Formula, Space group, Method, Remark, Result, measured
TlS, Fm-3m, r²SCAN, -, volume per atom 24.3 Å^3/atom, TlS (I4/mcm): volume = 25.76 Å³/atom (diffraction)
cubic HfW2(100) on top of cubic Si(100), -, r2SCAN+rVV10, -, shortest film–substrate distance 2.48 Å; interface dipole -0.277 eV, -
WTeS on PtSeS, -, r2SCAN+rVV10 with HSE06 band edges, this method failed a lab check: barrier for holes, barrier height for holes going from PtSeS to WTeS -0.675 eV, -
Ta6CN2, P-31m, r2SCAN+rVV10, -, calculated density 15.56 g/cc; energy above the convex hull of competing phases 21 meV per atom; E_coh 8.43 eV per atom; N(EF) 0.29 per eV per atom, -